picromerite (K2Mg(SO4)2·6H2O): theory against experiment

Density. Calculations give 2.06 g/cm³ with r²SCAN. Experiment gives 2.03 g/cm³ (picromerite, 293 K), 2.028 g/cm³ (picromerite, specific gravity) and 2.025 g/cm³ (picromerite, calculated from X-ray cell).

Volume. Calculations give 10.47 Å³/atom with r²SCAN. In the lab it is 10.56 Å³/atom (diffraction).

Formation energy. Calculations give -1.495 eV/atom with r²SCAN. Measurements give -4538 kJ/mol for K2Mg(SO4)2(H2O)6, or -1.517 eV/atom (formation enthalpy, monoclinic).